PbCdO<sub>3</sub> (space group R-3) / HSE06 / calculated largest eigenvalue gap in the neighborhood of the Fermi level 1.282 eV / calculated occupied-unoccupied gap 1.282 eV
orthorhombic barium disilicide (space group Pnma), Cl at the Si position (site 1 of 3), 6.25% Cl / HSE06 / calculated largest eigenvalue gap in the neighborhood of the Fermi level 0.524 eV / calculated occupied-unoccupied gap 0.524 eV / net spin magnetic moment per cell 1 μ_B / largest on-site spin moment 0.121 μ_B; vs experiment: undoped BaSi2 (orthorhombic BaSi2 type, Pnma): band gap 1.3 eV (300 K, indirect)
GaZnNO (space group Pca2<sub>1</sub>), Ge at the Ga position, 1 in 8 / PBEsol / calculated largest eigenvalue gap in the neighborhood of the Fermi level 1.183 eV / calculated occupied-unoccupied gap 0.000 eV
Bi<sub>2</sub>Ba<sub>4</sub>O (space group P2<sub>1</sub>/m), neutral Bi-site vacancy (11-fold site), 28-atom cell / HSE06 / calculated largest eigenvalue gap in the neighborhood of the Fermi level 0.262 eV / calculated occupied-unoccupied gap 0.196 eV / net spin magnetic moment per cell 1 μ_B / largest on-site spin moment 0.025 μ_B
Au<sub>4</sub>K<sub>16</sub>TeCl<sub>11</sub> (space group I4/mmm) / HSE06 (remark: doubtful: the run may have ended in a false, metastable or unconverged electronic or spin state) / calculated largest eigenvalue gap in the neighborhood of the Fermi level 3.302 eV / calculated occupied-unoccupied gap 0.000 eV
kyanite (Al<sub>2</sub>SiO<sub>5</sub>) (space group P-1), Sb at the Al position (site 4 of 4), 1 in 8 / DD-r2SCANH / calculated largest eigenvalue gap in the neighborhood of the Fermi level 5.936 eV / calculated occupied-unoccupied gap 5.936 eV; vs experiment: undoped Al2SiO5 (kyanite, P-1): band gap 9.4 eV (300 K, normal-incidence specular reflectance)
scandium(III) sulfide (space group Fddd), Sn at the Sc position (site 2 of 2), 1 in 16 / r2SCAN+SOC / calculated largest eigenvalue gap in the neighborhood of the Fermi level 0.638 eV / calculated occupied-unoccupied gap 0.000 eV; vs experiment: undoped Sc2S3 (Fddd): band gap 2.8 eV
ZnCa<sub>2</sub>BaSe<sub>4</sub> (space group Cmcm), Lu at the Ba position, 25% Lu / PBEsol / calculated largest eigenvalue gap in the neighborhood of the Fermi level 1.245 eV / calculated occupied-unoccupied gap 0.000 eV
Cs3As (space group P63cm), S substituting for As, 1 in 6 / HSE06 / calculated largest eigenvalue gap in the neighborhood of the Fermi level 0.231 eV / calculated occupied-unoccupied gap 0.000 eV
wolframite-type magnesium molybdate, Si at the O position (next to 1 Mg and 2 Mo), 1 in 16 / HSE06 / calculated largest eigenvalue gap in the neighborhood of the Fermi level 1.482 eV / calculated occupied-unoccupied gap 1.482 eV / net spin magnetic moment per cell 0.000 μ_B; vs experiment: MgMoO4 (C2/m): optical gap 4.97 eV (the energy at which the edge's Urbach tails converge, from 100 to 500 K, by optical absorption, on a single crystal)
In3Ga2As3Sb2 (space group I-4m2) / HSE06 / calculated largest eigenvalue gap in the neighborhood of the Fermi level 0.224 eV / calculated occupied-unoccupied gap 0.224 eV
AgNCO (space group R3m) / PBEsol / calculated largest eigenvalue gap in the neighborhood of the Fermi level 1.698 eV / calculated occupied-unoccupied gap 1.698 eV